Computed values

* monoclinic Cd4SSe3 [Cm]: vdW-DF-cx calculated widest gap in the density of states around EF 0.845 eV, calculated ε(lowest unoccupied) − ε(highest occupied) 0.845 eV
* Ge2SSe, sheet: PBEsol calculated widest gap in the density of states around EF 1.038 eV, calculated ε(lowest unoccupied) − ε(highest occupied) 1.038 eV
* ilmenite NiTiO3 [R-3], Al substituting for Ni, 1 in 8: PBE calculated widest gap in the density of states around EF 0.958 eV, calculated ε(lowest unoccupied) − ε(highest occupied) 0.000 eV
* trigonal ScGe2SbTe5 [P3m1], neutral Sb-on-Ge antisite defect (SbGe) (site 2 of 2), 36-atom cell: LDA calculated widest gap in the density of states around EF 0.254 eV, calculated ε(lowest unoccupied) − ε(highest occupied) 0.000 eV
* trigonal AgCuI2 [P3m1], neutral Cu-on-Ag antisite defect (CuAg), 36-atom cell: rVV10 calculated widest gap in the density of states around EF 0.910 eV, calculated ε(lowest unoccupied) − ε(highest occupied) 0.910 eV
* InAl2N3 [Cm], neutral In vacancy (site 1 of 2), 36-atom cell: revTPSS calculated widest gap in the density of states around EF 0.721 eV, calculated ε(lowest unoccupied) − ε(highest occupied) 0.098 eV
* monoclinic SnPtSSe3 [Pm], neutral O at an interstitial site (O_i), 24-atom cell: rev-vdW-DF2 calculated widest gap in the density of states around EF 0.257 eV, calculated ε(lowest unoccupied) − ε(highest occupied) 0.257 eV
* tetragonal TlInTe2 [I4/mcm]: HSE06@PBE calculated widest gap in the density of states around EF 1.001 eV, calculated ε(lowest unoccupied) − ε(highest occupied) 1.001 eV [lab value: band gap 0.86 eV (indirect)]
* trigonal In4TeSeS2 [P3m1], As incorporated on the Se sublattice (AsSe), 1 in 4: PBE+D3 (remark: doubtful: the moment doesn't fit the electron count, so bands are partly filled on this k-mesh) calculated widest gap in the density of states around EF 0.234 eV, calculated ε(lowest unoccupied) − ε(highest occupied) 0.000 eV
* trigonal Cd4Zn2SSe5 [P3m1]: r2SCAN calculated widest gap in the density of states around EF 1.160 eV, calculated ε(lowest unoccupied) − ε(highest occupied) 1.160 eV
* cubic Ge5SiN8 [F-43m], neutral N vacancy (VN) (next to 3 Ge and 1 Si), 28-atom cell: mBJ calculated widest gap in the density of states around EF 0.794 eV, calculated ε(lowest unoccupied) − ε(highest occupied) 0.000 eV
* NaOH [Pbcm], neutral H vacancy, 24-atom cell: PBEsol+D3(BJ) calculated widest gap in the density of states around EF 2.929 eV, calculated ε(lowest unoccupied) − ε(highest occupied) 0.040 eV
* trigonal Al4Se3S [P3m1]: LDA calculated widest gap in the density of states around EF 1.090 eV, calculated ε(lowest unoccupied) − ε(highest occupied) 1.090 eV
* rhombohedral GeSb2Te4 [R3m], neutral Ge-on-Sb antisite defect (GeSb) (site 1 of 2), 28-atom cell: rev-vdW-DF2 calculated widest gap in the density of states around EF 0.234 eV, calculated ε(lowest unoccupied) − ε(highest occupied) 0.000 eV
* hexagonal Rb3Cr2Cl9 [P63/mmc], Ta incorporated on the Cr sublattice (TaCr), 1 in 4: PBEsol (remark: doubtful: the moment doesn't fit the electron count, so bands are partly filled on this k-mesh) calculated widest gap in the density of states around EF 0.750 eV, calculated ε(lowest unoccupied) − ε(highest occupied) 0.000 eV
* alpha-BiB3O6 [C2], neutral O vacancy (VO) (site 1 of 3), 30-atom cell: PBEsol0 calculated widest gap in the density of states around EF 4.700 eV, calculated ε(lowest unoccupied) − ε(highest occupied) 4.700 eV [lab value: undoped BiB3O6 (C2): band gap 4.55 eV (single crystal)]
* wurtzite CdS [P63mc], neutral S interstitial, under -1.6% of biaxial strain in the (0001) plane, 36-atom cell: HSE06 calculated widest gap in the density of states around EF 1.781 eV, calculated ε(lowest unoccupied) − ε(highest occupied) 1.781 eV [lab value: undoped CdS (P63mc): band gap 2.42 eV]
* monoclinic Si5GeN8 [Pm]: LDA calculated widest gap in the density of states around EF 3.835 eV, calculated ε(lowest unoccupied) − ε(highest occupied) 3.835 eV
* rhombohedral Sc2InGaN4 [R-3m], neutral N vacancy (VN) (next to 3 Ga and 3 Sc), 32-atom cell: LDA calculated widest gap in the density of states around EF 0.968 eV, calculated ε(lowest unoccupied) − ε(highest occupied) 0.000 eV
* trigonal Mg3CdZn2O6 [P3m1]: HSE06 calculated widest gap in the density of states around EF 2.617 eV, calculated ε(lowest unoccupied) − ε(highest occupied) 2.617 eV
* rhombohedral GaS [R-3m], neutral native S interstitial (S_i), under +2.4% of biaxial strain in the (0001) plane, 52-atom cell: HSE03 calculated widest gap in the density of states around EF 1.635 eV, calculated ε(lowest unoccupied) − ε(highest occupied) 1.635 eV [lab value: GaS (3-layer polytype, R-3m): band gap 2.55 eV (film, room-temperature photoluminescence)]
* tetragonal SnSiC2 [P-4m2], N incorporated on the C sublattice (NC), 1 in 16: rSCAN calculated widest gap in the density of states around EF 1.100 eV, calculated ε(lowest unoccupied) − ε(highest occupied) 0.000 eV
* MgZn3O4 [Pmm2], neutral O vacancy (next to 1 Mg and 3 Zn), under -1% of biaxial strain in the (001) plane, 32-atom cell: HSE06@PBE calculated widest gap in the density of states around EF 3.080 eV, calculated ε(lowest unoccupied) − ε(highest occupied) 3.080 eV [lab value: MgZn3O4 (alloy, P63mc): band gap 3.83 eV (film, optical absorption)]
* trigonal WMoSe2Te2 [P3m1], S incorporated on the Te sublattice (STe) (next to 3 W), 1 in 8: r²SCAN+D3(BJ)-ATM calculated widest gap in the density of states around EF 0.616 eV, calculated ε(lowest unoccupied) − ε(highest occupied) 0.616 eV